First-principles data

With r2SCAN, we obtain for SnCo₂Ag₂S₅ (space group C2, no. 5) a ρ_calc of 4.75 g/cm3, a decomposition energy ΔEd (compound minus competing phases) of 31 meV/atom and a crystal binding energy relative to isolated atoms of 3.71 eV per atom.
Calculations on rhodium oxyhydroxide (space group Pna2₁, no. 33) with r2SCAN+D4 yield a ρ_calc of 6.91 g/cm3.
With PBE, we obtain for lithium indium oxide (space group I4̄2d, no. 122) a heat of formation of -1.66 eV per atom.
With r2SCAN, we obtain for CaSr₂As₂ (space group Cmc2₁, no. 36) a ρ_calc of 3.78 g/cm3, a decomposition energy ΔEd (compound minus competing phases) of 27 meV/atom and a crystal binding energy relative to isolated atoms of 3.63 eV per atom.
With r2SCAN, we obtain for KPt2Au3 (space group P6/mmm) a ρ_calc of 13.73 g/cm3, a decomposition energy ΔEd (compound minus competing phases) of 102 meV/atom, a crystal binding energy relative to isolated atoms of 3.85 eV per atom and a N(EF) of 0.43 per eV per atom.
With r2SCAN+U, we obtain for manganese tellurite (space group R3̄, no. 148) a V/N of 16.3 Å³ per atom.
With r2SCAN, we obtain for Fe5Co4Sn (space group R-3m) a heat of formation of -0.02 eV per atom.
With r2SCAN, we obtain for spinel-like lithium cobalt oxide a heat of formation of -1.75 eV per atom. In the lab, LiCoO2 (R-3m) shows a formation enthalpy of -679.6 kJ/mol, or -1.761 eV/atom (powder, 300 K).
Calculations on Sn₂MgSr₃ (space group P2₁/m, no. 11) with r2SCAN yield a V/N of 34.0 Å³ per atom.
Calculations on ScCuBaTe₃ (space group Cmcm, no. 63) with HSE06 yield a theoretical bandgap of 0.90 eV.
Calculations on BaSrOI2 (space group Ima2) (start: r²SCAN) with GW (G0W0 from r2SCAN) yield a theoretical bandgap of 4.93 eV.
Calculations on HgCuSeCl (space group Pbam, no. 55) with r2SCAN+rVV10 yield a heat of formation of -0.47 eV per atom.
Calculations on Ni₄Sc₃Ge₄ (space group Immm, no. 71) with r2SCAN yield a heat of formation of -0.76 eV per atom.
With r2SCAN, we obtain for Al₂LiB₂ (space group R3̄m, no. 166) a B-p PDOS at EF of 0.091 per eV per atom of any kind.
With r2SCAN+rVV10, we obtain for Ni₂NaS₃ (space group P3̄m1, no. 164) a heat of formation of -0.66 eV per atom.
With PBE, we obtain for Mn₂NiBaO₆ (space group C2/m, no. 12) a net magnetic moment μ of 0.40 μB per atom.
Calculations on Al₂TeO₆ (space group R3, no. 146) with r2SCAN yield a ρ_calc of 4.99 g/cm3, a decomposition energy ΔEd (compound minus competing phases) of 144 meV/atom and a crystal binding energy relative to isolated atoms of 5.18 eV per atom.
With r2SCAN, we obtain for Ba₄LiAsSe₃ (space group P3m1, no. 156) (remark: the crystal is unstable) a ΔE for Se(s) release of 4.72 eV per atom.
Calculations on Pr3Si2O8Cl (space group C2/c) with r2SCAN yield a ρ_calc of 5.29 g/cm3 and a decomposition energy ΔEd (compound minus competing phases) of -22 meV/atom.
With r2SCAN, we obtain for NaMn2Cl6 (space group C2) a ρ_calc of 2.93 g/cm3, a crystal binding energy relative to isolated atoms of 3.25 eV per atom and a N(EF) of 0.183 per eV per atom.
Calculations on Co₄MnLa (space group Cmmm, no. 65) with r2SCAN yield a heat of formation of -0.02 eV per atom.
With PBE, we obtain for Li₃Na₆As (space group Pmmn, no. 59) a V/N of 28.4 Å³ per atom.
Calculations on Al₂Fe₂Mn₁₁Si₃ (space group I4̄m2, no. 119) with r2SCAN yield a V/N of 12.3 Å³ per atom.
Calculations on PbPt₈Pd (space group I4/mmm, no. 139) with r2SCAN yield a bulk modulus B0 of 221 GPa.
Calculations on MgNi2Cl6 (space group C2/m) with r2SCAN+U (remark: the magnetic order is undecided) yield a net magnetic moment μ of 0.00 μB per atom.
Calculations on chromium niobate (space group Pnc2, no. 30) with r2SCAN+rVV10 yield a decomposition energy ΔEd (compound minus competing phases) of 9 meV/atom.
With r2SCAN, we obtain for AgLi₅O₄ (space group C2/m, no. 12) a ρ_calc of 3.73 g/cm3 and a crystal binding energy relative to isolated atoms of 3.63 eV per atom.
Calculations on Al₂B₂P₂O₁₁ (space group Imm2, no. 44) with r2SCAN yield a ρ_calc of 1.57 g/cm3, a decomposition energy ΔEd (compound minus competing phases) of 75 meV/atom and a crystal binding energy relative to isolated atoms of 6.08 eV per atom.
Calculations on MnSe₂O₅ (space group Fdd2, no. 43) with r2SCAN+U yield a net magnetic moment μ of 0.00 μB per atom.
With r2SCAN+rVV10, we obtain for Pd₂CsP₂ (space group Pnma, no. 62) (nonmagnetic calculation) a ρ_calc of 5.55 g/cm3, a crystal binding energy relative to isolated atoms of 3.93 eV per atom and a N(EF) of 0.242 per eV per atom.
Calculations on double perovskite ReCoCa₂O₆ with PBE yield a ρ_calc of 6.02 g/cm3, a decomposition energy ΔEd (compound minus competing phases) of 54 meV/atom and a crystal binding energy relative to isolated atoms of 5.62 eV per atom.
Calculations on ordered Na₀.₇₅Li₀.₂₅FeO₂ (space group P4₃32, no. 212) with r2SCAN+U yield a maximum local moment m_max of 4.01 μ_B, a saturation magnetisation μ_0M_s of 0.00 T and an energy of the lowest non-ferromagnetic order relative to the ferromagnetic state of -2 meV per magnetic atom.